{"compound": "Ba3Au3As2", "space_group": "Cmcm", "method": "r2SCAN+rVV10", "L* value": 71, "a*": -1, "CIE 1976 b* coordinate": 1, "chroma (C*ab)": 2}
{"compound": "La2Pt3Al4Si2", "space_group": "Cmmm", "method": "r2SCAN meta-GGA", "bare Drude plasma energy [eV]": 4.59, "minimum Drude plasma frequency over polarization directions [eV]": 3.06, "lowest-energy plasmon [eV]": 14.93, "quasi-static Q_LSPR (−ε1/ε2) at 633 nm": 0.35, "αs (opaque sample) [%]": 39, "visible transmittance T_vis at a film thickness of 10 nm [%]": 37}
{"compound": "Tl3SbBr6", "space_group": "P42/m", "method": "r2SCAN+rVV10 shifted to the HSE06 gap", "direct optical absorption onset E_onset at 1 μm⁻¹ [eV]": 2.87, "calculated blueshift of the absorption onset from the bandgap [eV]": 0.24, "direct optical absorption onset E_onset at 10 μm⁻¹ [eV]": 3.03, "direct absorption coefficient at 589 nm [per μm]": 0.00, "ideal solar cell efficiency for a 0.5 μm thick absorber with direct absorption only [%]": 5.5}
{"compound": "Cs4HTeBr", "space_group": "I4mm", "method": "r2SCAN+rVV10", "electron occupation of the 5p subshell per cesium atom": 6.0, "occupied Cs 5p band center relative to the valence band maximum [eV]": -8.76, "electron occupation of the 1s subshell per hydrogen atom": 1.7, "occupied H 1s band center relative to the valence band maximum [eV]": -0.92, "electron occupation of the 5s subshell per tellurium atom": 1.8, "occupied Te 5s band center relative to the valence band maximum [eV]": -8.77}
{"compound": "MgPd2Bi", "space_group": "P4/mmm", "method": "r2SCAN meta-GGA", "R at λ = 450 nm [%]": 54, "R at λ = 550 nm [%]": 61, "R at λ = 633 nm [%]": 64, "R at λ = 650 nm [%]": 63}
{"compound": "AuZn3", "space_group": "Pmmn", "method": "r2SCAN meta-GGA", "real part of the dielectric constant at a wavelength of 633 nm": -6.9, "optical dielectric constant (imaginary part, 633 nm)": 25}
{"compound": "Eu4OBr6", "space_group": "P63mc", "measured": "volume 28.51 Å³/atom (diffraction)", "method": "r2SCAN+rVV10", "volume per atom [Å3/atom]": 27.7}
{"compound": "KCdUTe3", "space_group": "P21/m", "method": "r2SCAN+rVV10", "occupied U 5f band center relative to the valence band maximum [eV]": -0.30, "electron occupation of the 5s subshell per tellurium atom": 1.8, "occupied Te 5s band center relative to the valence band maximum [eV]": -11.56, "electron occupation of the 5p subshell per tellurium atom": 4.7, "occupied Te 5p band center relative to the valence band maximum [eV]": -2.96}
{"compound": "RbBe2PH2", "space_group": "Cmcm", "method": "r2SCAN shifted to the HSE06 gap", "real part of the refractive index for E ∥ a at 589 nm": 2.06, "refractive index at 589 nm for light polarized along b": 2.16, "c-axis refractive index at 589 nm": 2.17}
{"compound": "Pr6Fe13Tl", "space_group": "I4/mcm", "method": "r2SCAN meta-GGA", "total moment (4f moments not included) [μB per formula unit]": 29.86, "magnetization excluding 4f moments [T]": 0.88, "percent spin polarization at the Fermi level excluding 4f moments": -51}
{"compound": "YMg4Cu2", "space_group": "P42/mnm", "method": "r2SCAN meta-GGA", "R at λ = 450 nm [%]": 64, "R at λ = 550 nm [%]": 67, "R at λ = 633 nm [%]": 73, "R at λ = 650 nm [%]": 74}
{"compound": "A15 V3Pt", "method": "r2SCAN meta-GGA", "average atomic basin volume of vanadium from Bader analysis [Å3]": 10.8, "average atomic basin volume of platinum from Bader analysis [Å3]": 22.6}
{"compound": "Ti2CuIn", "space_group": "P4/mmm", "method": "r2SCAN meta-GGA", "electron occupation of the 5p subshell per indium atom": 2.5, "DOS-weighted average of E − EF over occupied In 5p states [eV]": -3.24}
{"compound": "Tl2Ba2AgO6", "space_group": "C2/m", "method": "r2SCAN meta-GGA", "interband contribution to ε2 at 3 eV": 2.9, "interband contribution to ε2 at 5 eV": 2.0}
{"compound": "Ag2Fe(BO3)2", "space_group": "P-1", "method": "r2SCAN+U", "elastic constant C24 [GPa]": -38.0, "elastic constant C25 [GPa]": -1.4, "elastic constant C26 [GPa]": 17.9, "elastic constant C34 [GPa]": -1.1, "elastic constant C35 [GPa]": 17.8, "elastic constant C36 [GPa]": 4.1}
{"compound": "HfRuP", "space_group": "Pnma", "method": "r2SCAN meta-GGA", "enthalpy of formation [eV per atom]": -1.16}